Q: What does r²SCAN give for ordered In₀.₂Ga₀.₈P₀.₄Sb₀.₆ [Imm2] (remark: doubtful: the gap is so narrow that the bands may be inverted)?
A: The hole eff. mass (directional harmonic avg.) is 0.078 m_0.

Q: What does GGA-PBE give for CdPb₃Sn₂S₆ [Pm] (remark: doubtful)?
A: The nearest-neighbor distance averaged over all atoms is 2.824 Å.

Task: estimate the GFN1-xTB (tight binding) result for ordered Al₀.₇₅Ga₀.₂₅P₀.₇₅As₀.₂₅ [Cm].
Answer: mean atomic volume 21.7 A^3/atom

Task: estimate the r²SCAN+rVV10 result for P substituting for O (site 1 of 4) in Y2TaNbO8 [C2] (1 in 16).
Answer: M_tot per cell 1 Bohr magnetons and maximum atom-resolved spin moment 0.389 Bohr magnetons

Q: What does GGA-PBEsol give for a neutral Cu vacancy defect in NaCuO [I4/mmm] (supercell of 36 atoms)?
A: The M_tot per cell is 0.977 Bohr magnetons and the maximum atom-resolved spin moment is 0.160 Bohr magnetons.

Q: What does GGA-PBE give for the neutral H interstitial in ordered Ba₀.₂₅Sr₀.₇₅F₂ [Pm3̄m] (24-atom supercell, referenced to the pure elements)?
A: The energy of formation is 2.42 eV.

Q: What does GGA-PBE give for hexagonal Pd₂Ge (remark: doubtful: it includes the strain energy of another functional's geometry)?
A: The formation energy from the elements is -0.49 eV atom⁻¹.

Q: What does GGA-PBEsol give for the (112̄0) face of TiNiSi₄ [R3̄m] (d_slab = 5.5 Å)?
A: The WF is 4.69 eV.

Task: estimate the GGA-PBE result for the (0 1 0) face of 2-MnP₄ (d_slab = 10.8 Å) (remark: doubtful).
Answer: WF 5.22 eV

Task: estimate the r²SCAN+D3(BJ) result for a Bi-on-Se substitution (next to 1 Pt and 2 Sn) in SnPtS₂Se₂ [Pm] (sublattice concentration 1/8).
Answer: energy of substitution 1.47 eV

Q: What does SCAN give for ordered Ta₀.₅Nb₀.₅N [P321] (remark: doubtful)?
A: The N(E) within ~0.4 eV of EF is 0.120 states/eV per atom.

Task: estimate the GGA-PBE result for delta-TiH₂.
Answer: unit-cell parameter a 4.423 Å
As measured, TiH2 (Fm-3m) has a = 4.448 Å (CaF2 type).

Q: What does LDA give for the (1 0 1) face of tetragonal Zr₂Fe (d_slab = 4.2 Å)?
A: The WF is 3.86 eV.

Q: What does GGA-PBE give for ordered Al₀.₇₅Ga₀.₂₅P [P4̄3m]?
A: The mean atomic volume is 20.9 A^3/atom.

Task: estimate the PBE+D3(BJ) result for ordered Cd₀.₅Zn₀.₅Cl₂ [C2/m].
Answer: effective mass of electrons 0.38 m_0

Task: estimate the GGA-PBEsol result for a sheet of InS [P63/mmc] (1 layer).
Answer: effective mass of electrons 0.24 m_0

Q: What does GGA-PBE give for a Te-on-P substitution in ordered AlAs₀.₅P₀.₅ [P4̄m2] (sublattice concentration 1/8) (remark: doubtful)?
A: The energy of substitution is 1.49 eV.

Task: estimate the GGA-PBE result for the (1 1 1) face of L12 Ni₃Pd (d_slab = 6.3 Å).
Answer: N(E) within ~0.2 eV of EF 1.973 states/eV per atom, spin polarization P close to the Fermi level -78.07 % and maximum atom-resolved spin moment 0.843 Bohr magnetons

Q: What does r²SCAN+D3(BJ) give for an isolated sheet of ZrTe₅ [Cmcm] (3-layer)?
A: The WF is 4.42 eV.

Task: estimate the r²SCAN+D3(BJ) result for Cu₂InScO₄ [P3̄m1].
Answer: mean atomic volume 13.0 A^3/atom

Task: estimate the GGA-PBE result for ordered PbZr₀.₅Ti₀.₅O₃ [I4mm] (remark: doubtful).
Answer: average high-frequency dielectric constant 6.412, n_avg (long-wavelength limit, mean over directions) 2.532 and birefringence (ne − no) -0.073
In experiments on PbZr0.5Ti0.5O3 (alloy, P4mm), the refractive index is 2.54 (film, ellipsometry at 633 nm). In experiments on PbZr0.5Ti0.5O3 (perovskite, P4mm), the electronic permittivity is 5.64 (film, spectroscopic ellipsometry).

Q: What does vdW-DF give for the (110) surface of WNi4 [I4/m] (12.0 Å film)?
A: The calculated energy gap is 0.00 eV.

Task: estimate the r²SCAN result for a Bi-on-Sn substitution (next to 4 Sn) in ordered Sn₀.₅Ge₀.₂₅Si₀.₂₅ [P3m1] (dopant: Bi, 25%).
Answer: unit-cell parameter a 4.245 Å, unit cell dimension c 14.94 Å, average bond length at the dopant site (4 nearest neighbors) 2.963 Å and volume change per atom 4.316 %

Task: estimate the GGA-PBEsol result for a (110) film of FePt (about 8 Å thick, with Co for the outermost Fe).
Answer: net magnetization 1.42 Bohr magnetons per atom

Task: estimate the r²SCAN result for marcasite FeTe₂ [Pnnm] (remark: doubtful: it includes the strain energy of another functional's geometry).
Answer: formation energy from the elements -0.07 eV atom⁻¹
As measured, FeTe2 (Pnnm) has a formation enthalpy of -17.2 kcal/mol (298 K).

Q: What does HSE06@PBE give for a Si-on-Hf substitution in ordered Hf₀.₅Zr₀.₅O₂ [Cmmm] (sublattice concentration 1/4)?
A: The calculated largest gap near EF is 4.914 eV and the calculated energy gap between occupied and unoccupied states is 4.914 eV.

Task: estimate the r²SCAN result for TiGeO₄ [Cmmm].
Answer: Hill shear modulus 133.5 GPa and isotropic Young's modulus in the Voigt–Reuss–Hill (VRH) scheme 338.1 GPa

Q: What does HSE06@PBE give for the (10-11) surface of lonsdaleite (C) [P63/mmc] (16.4 Å film, hydrogen-capped)?
A: The calculated energy gap is 2.78 eV.
Experiment gives bulk C (phase not stated) a band gap of 5.48 eV (0 K, indirect).

Task: estimate the GGA-PBE result for A15 Mo₃Si.
Answer: unit-cell parameter a 4.907 Å
Measurements on it find a = 4.89 Å.

Q: What does PET-OMAD-S (machine-learned potential) give for the (1 0 1) face of BaIr₂P₂ [I4/mmm] (d_slab = 11.3 Å)?
A: The surface energy γ is 1.06 J/m2.

Q: What does PBEsol+D3(BJ) give for the (112̄0) face of AuZn [P6₃/mmc] (d_slab = 8.1 Å) (remark: doubtful: it includes the strain energy of another functional's geometry)?
A: The surface energy γ is 1.18 J/m2.

Task: estimate the GGA-PBE result for a sheet of Fe2PCl [P4mm] (1 layer).
Answer: net magnetization 1.16 Bohr magnetons per atom